Task: estimate the WC result for Sn3CuAu2 [R-3c] (under 1.5 GPa) (remark: doubtful: the average over energy may be far from the value at the Fermi level itself, and can even change the other way).
Answer: DOS near E_F (about ±0.4 eV) 0.345 states/eV per atom

Q: What does HSE06@PBE give for cubic HfO2 [Fm-3m]?
A: The calculated minimum direct band gap is 5.577 eV.
When HfO2 (monoclinic, P21/c) is measured, the smallest direct gap is 5.61 eV (powder, 300 K, diffuse reflectance).

Q: What does TASK give for PbSi3C4 [P3m1]?
A: The hole effective mass (harmonic mean over directions) is 0.551 m_0.

Task: estimate the PET-OMAD-S (machine-learned potential) result for Ti2ZrBa3O9 [P4mm] (+1.5% (001) biaxial strain).
Answer: average volume per atom 13.5 Å³/atom